Crystal	Space group	Method	Remark	Highest optical phonon frequency at Γ [cm^-1]	lab value
anatase-type zirconium(IV) oxide	I41/amd, no. 141	PET-OMAD-S (machine-learned potential)	without LO-TO splitting	604	ZrO2 (monoclinic, P21/c): highest zone-centre phonon = 753 cm⁻¹ (powder, Raman spectroscopy)
ScInO3	R3c, no. 161	DFT (PBEsol)	without LO-TO splitting	624	-